Within DFT (PBE), PtPdNi2Ge4 in Pm (+2% biaxial strain in the (001) plane) is found to have a volume of 16 Å³ per atom. Within DFT (PBEsol), monoclinic ordered Ge0.75Si0.25 in Cm (+3% biaxial strain in the (001) plane, other dimensions held) is found to have a mean in-plane stress, positive in tension of 4.725 GPa. tetragonal indium iron selenide (InFeSe2) in I4/mcm was studied in MACE-MPA-0 (machine-learned potential), where its formation energy equals -0.2 eV per atom. Within r2SCAN meta-GGA, orthorhombic hafnium tin sulfide (HfSnS4) in Cmmm (-1.6% biaxial strain in the (001) plane) is found to have a density of states within about 0.2 eV of the Fermi level of 0.044 states/eV per atom, an energy relative to the unstrained cell of 5.001 meV/atom and a mean in-plane stress, positive in tension of -2.150 GPa. A 2D form of tin platinum selenide (SnPtSe4) was studied in PBE0@PBE, where its ionization potential equals 6.4 eV. In the lab, LiTiS2 (R-3m) shows a = 3.53, c = 18.075 Å (3-layer polytype, powder). Within DFT (PBEsol), 3R-LiTiS2 in R-3m is found to have a density of 3.224 g/cm³, a mean distance to the nearest neighbour of 2.468 Å, a lattice constant a of 3.406 Å, a lattice constant c of 18.29 Å and a mean distance from the Ti site to its 6 nearest neighbours of 2.447 Å. LiIrIn2 in Fm-3m was studied in DFT (PBEsol), where its elastic constant C44 equals 77.73 GPa, its Drude plasma energy (mean over directions) equals 6.944 eV, its resistivity times mean free path, ρλ (mean over directions) equals 9.639 10⁻¹⁶ Ω m², its Poisson's ratio (Hill average) equals 0.337, its longitudinal speed of sound in a polycrystal equals 4.089 km/s and its transverse speed of sound in a polycrystal equals 2.027 km/s. Within DFT (PBEsol), trigonal Ge2C in P3m1 (on the lattice of Si2C) is found to have a density of states within about 0.4 eV of the Fermi level of 0.128 states/eV per atom.